Calculations on SnNbBa$_2$O$_6$ (space group P4/mmm, #123) ((001) plane strained biaxially by -1.5%) with GGA-PBE yield a mean in-plane stress (negative in compression) of -4.613 GPa.
Calculations on YTe (space group P$\bar{6}$m2, #187) with SCAN yield a mean density of states in a window of roughly ±0.2 eV centred on E$_F$ of 1.298 states/eV per atom and a ⟨v$_F$⟩ of 2.820 10⁵ m/s.
With GGA-PBE, we obtain for WNi$_2$CoO$_6$ (space group R3, #146) (under 4 GPa pressure) a unit-cell edge length a of 5.017 Å, a c of 14.05 Å, a density ρ of 7.419 g/cc, a mean nearest-neighbour distance of 1.949 Å, a min. W–1NN distance of 1.896 Å and a maximum first-shell bond length around tungsten of 2.009 Å.
With GGA-PBEsol, we obtain for TiZrSr$_2$O$_6$ (space group P4mm, #99) (at the lattice parameters of Ba$_2$ZrTiO$_6$) (remark: without LO-TO splitting) a highest Γ-point phonon frequency of 740 cm^-1.
Calculations on Co$_4$LuB (space group P6/mmm, #191) with DFT-LDA yield a magnetization M of 0.50 μB/atom. In experiments on it, the saturation moment per atom is 0.357 μB.
Calculations on Ni3Au (space group Pm-3m) with EAM (force field) yield a volume of 12.4 Å^3/atom.
Calculations on Fe$_4$Ni$_3$ (space group C2/m, #12) with r2SCAN meta-GGA yield a mean density of states in a window of roughly ±0.2 eV centred on E$_F$ of 0.670 states/eV per atom, a spin polarization around the Fermi energy of -56.29 % and a maximum local spin moment of 3.002 Bohr magnetons.
Calculations on AgBiI4 (space group Imma) with r2SCAN meta-GGA yield a theoretical VBM–CBM gap of 1.28 eV. Measurements on AgBiI4 (rudorffite, hexagonal setting, R-3m) find a band gap of 1.72 eV (powder, UV-vis diffuse reflectance).
With r2SCAN meta-GGA, we obtain for TaC (space group P6$_3$/mmc, #194) (initialized in the NiAs-type phase) a mean density of states in a window of roughly ±0.2 eV centred on E$_F$ of 0.354 states/eV per atom and an E − E$_{rocksalt}$ of 341.1 meV/atom.
Calculations on MoTiCN (space group Cm, #8) ((001)-plane biaxial strain: -3.6%, cell clamped out of plane) with GGA-PBEsol yield a mean density of states in a window of roughly ±0.4 eV centred on E$_F$ of 0.355 states/eV per atom, a strain-induced change in total energy of 61.23 meV/atom and a mean in-plane stress (negative in compression) of -27.50 GPa.
Calculations on ordered SnS$_{0.75}$Se$_{1.25}$ (space group Cm, #8) ((100) plane strained biaxially by -2%) with HSEsol yield a theoretical VBM–CBM gap of 1.14 eV.
With PET-OMat-S (machine-learned potential), we obtain for Sn$_2$CdSe$_2$Te (space group C2/c, #15) (C2 ordering, 56% unlike pairs) a modulus of rigidity (Hill average) of 18.81 GPa, a Young's modulus E in the Hill approximation of 47.49 GPa, a highest Γ-point phonon frequency of the simulation cell of 149.5 cm^-1, a ΔE relative to the Imm2 configuration of -7.132 meV/atom, a polycrystalline Poisson's ratio ν (Hill average) of 0.263 and a longitudinal wave velocity of the polycrystalline aggregate of 3.081 km s⁻¹.
With DFT-LDA, we obtain for In$_3$PAs$_2$ (space group Imm2, #44) (remark: doubtful) a θ$_D$ from the mean sound velocity of 249.4 K.
Calculations on PbSe (space group Pm-3m) with GFN1-xTB (tight binding) yield a θ$_D$ from the mean sound velocity of 242.0 K. Measurements on PbSe (cubic, Fm-3m) find a Debye temperature of 138 K (single crystal).
Calculations on BiSbSTe$_2$ (space group Pm, #6) with HSE06@PBE (remark: doubtful: the step to a band edge, which was taken from another method's bands, may not hold here) yield a theoretical VBM–CBM gap of 0.54 eV.
Calculations on CuAu-I ordered InGaAs2 (space group P-4m2) (-1.5% biaxial strain in the (001) plane) with vdW-DF-C09 yield a strain-induced change in total energy of 3.183 meV/atom and a mean in-plane stress (negative in compression) of -1.354 GPa.
Calculations on GaIn$_2$PSb$_2$ (space group P3m1, #156) with GGA-PBE yield a density ρ of 5.141 g/cc, a mean nearest-neighbour distance of 2.649 Å, a unit-cell edge length a of 4.432 Å, a c of 10.89 Å and an average P-site bond length (4 nearest neighbors) of 2.648 Å.
Calculations on TaLuO$_4$ (space group P2/c, #13) with GGA-PBE yield a volume of 12.8 Å^3/atom. Experimentally, it has a volume of 11.92 Å³/atom (diffraction).
Calculations on Al$_6$GaAs$_6$Sb (space group R3m, #160) ((0001) plane strained biaxially by -0.5%) with GGA-PBE yield a volume of 24.3 Å^3/atom.
Calculations on ZrTiSiGe (space group Pmm2) with GGA-PBE yield a theoretical VBM–CBM gap of 0.00 eV.
Calculations on Ca2PdO2Cl2 (space group I4/mmm) with SevenNet-0 (machine-learned potential) yield a bulk modulus K of 65 GPa.
Calculations on MnCoP (space group Pnma, #62) with GGA-PBEsol yield a volume of 10.8 Å^3/atom. In the lab, it shows a volume of 11.63 Å³/atom (diffraction).
Calculations on CaGa2Se4 (space group I-4) with PET-OMAD-S (machine-learned potential) yield a modulus of rigidity (Hill average) of 13.69 GPa, a Young's modulus E in the Hill approximation of 35.08 GPa, a stiffness matrix element C11 of 66.89 GPa, a stiffness matrix element C12 of 18.45 GPa, a stiffness matrix element C13 of 20.01 GPa and a stiffness matrix element C33 of 23.43 GPa.
Calculations on cubic SnTe with r2SCAN meta-GGA yield a modulus of rigidity (Hill average) of 30.59 GPa, a Young's modulus E in the Hill approximation of 74.54 GPa, a stiffness matrix element C11 of 126.7 GPa, a stiffness matrix element C12 of 2.83 GPa, a stiffness matrix element C44 of 18.26 GPa and a polycrystalline Poisson's ratio ν (Hill average) of 0.218. In the lab, it shows a shear modulus of 20.8 GPa (isotropic average of measured elastic constants), a Young's modulus of 51.2 GPa (ultrasonic pulse echo), a C11 of 112.5 GPa (298 K), a C12 of 7.5 GPa (298 K), a C44 of 11.72 GPa (298 K) and a Poisson's ratio of 0.267 (isotropic average of measured elastic constants).
Calculations on spinel In$_2$CdS$_4$ with SCAN yield a m$_e$* of 0.14 m₀. As measured, it has an electron mass of 0.18 m_e.
Calculations on ordered ZnSe$_{0.5}$Te$_{0.5}$ (space group P3m1, #156) with PBE+D3 yield a volume of 26.4 Å^3/atom.
With GGA-PBE, we obtain for W5Mo2 (space group C2/m) (-2.4% biaxial strain in the (010) plane) a mean density of states in a window of roughly ±0.2 eV centred on E$_F$ of 0.503 states/eV per atom, a strain-induced change in total energy of 30.22 meV/atom and a mean in-plane stress (negative in compression) of -13.38 GPa.
With PET-OMat-S (machine-learned potential), we obtain for NiCoRu (space group P3m1, #156) a volume of 12.0 Å^3/atom.
Calculations on Co$_3$Ti$_3$Si$_2$Ge (space group P$\bar{6}$, #174) ((0001) plane strained biaxially by +2%) with GGA-PBE yield a unit-cell edge length a of 6.210 Å, a c of 3.615 Å, a density ρ of 6.178 g/cc, a mean nearest-neighbour distance of 2.435 Å, a min. Ti–1NN distance of 2.567 Å and a maximum first-shell bond length around titanium of 3.276 Å.
Calculations on ordered Sn$_{0.5}$Si$_{0.5}$O$_2$ (space group Cmmm, #65) ((001) plane strained biaxially by +0.8%) with GGA-PBEsol yield a strain-induced change in total energy of 1.472 meV/atom and a mean in-plane stress (negative in compression) of 3.193 GPa.
Calculations on AlInNBr (space group R3m, #160) with rev-vdW-DF2 yield a mean density of states in a window of roughly ±0.2 eV centred on E$_F$ of 0.204 states/eV per atom and a ⟨v$_F$⟩ of 5.342 10⁵ m/s.
With GGA-PBEsol, we obtain for zinc-blende GaSb (space group F-43m) (+1.5% uniaxial strain along [111]) a min. optical phonon freq. at Γ (imag. as negative) of 215.2 cm^-1.